Calculations on tetragonal potassium manganese fluoride (I4/mcm, No. 140) with SCAN+rVV10 yield a maximum site-projected spin moment of 4.563 μB. As measured, KMnF3 (Pnma) has an ordered moment of 4.8 μB (for Mn, 10 K, neutron powder diffraction).